Simulation summary

cubic spinel CdIn2O4 ((110) plane strained biaxially by -3%) was studied in CHGNet 0.3.0 (machine-learned potential), where its cell volume per atom equals 14.1 Å³ per atom. In the lab, unstrained CdIn2O4 (Fd-3m) shows a volume of 13.75 Å³/atom (diffraction).